DFT results

At the r2SCAN+D3(BJ) level, Al2P4N3As3 (Amm2) (remark: doubtful: a label or description may not fit the structure that was computed) shows an average P-site bond length (first coordination sphere) of 2.036 Å.
According to SevenNet-0 (machine-learned potential), ZrGa3 (I4/mmm) has an average volume per atom of 17.6 A^3/atom. In experiments on ZrGa3 (I4/mmm), the volume is 17.21 Å³/atom (diffraction).
According to MACE-MPA-0 (machine-learned potential), Mn5B3 (I4/mcm) (remark: without LO-TO splitting) has a highest Γ-point phonon frequency of 686 cm-1.
At the MACE-MPA-0 (machine-learned potential) level, NaAg2YCl6 (R3) shows a formation energy of -1.58 eV atom⁻¹.
At the HSE12s level, Mg5Zn (Pmma) shows an average volume per atom of 21.6 A^3/atom.
According to r2SCAN+D3(BJ), zirconium diiodide (P-3m1) has a calculated density of 6.134 g/cm3, a mean distance to the closest neighbouring atom of 2.951 Å, a lattice parameter along the a axis of 3.772 Å, a cell length c of 7.581 Å and a shortest Zr–X distance (X any atom) of 2.951 Å.
At the HSE level, InGaAl8As4P6 (Pm) shows a strong-absorption onset (α = 10 μm⁻¹) of 3.644 eV, a reflectivity at 589 nm of 25.08 %, an index of refraction at 589 nm of 3.007, an imaginary part of the refractive index at 589 nm of 0.000, an index of refraction at 193 nm of 1.968 and an imaginary part of the refractive index at 193 nm of 3.129.
At the HSE level, Cd5Be2Se2Te5 (R3m) shows a computed smallest direct gap of 1.418 eV.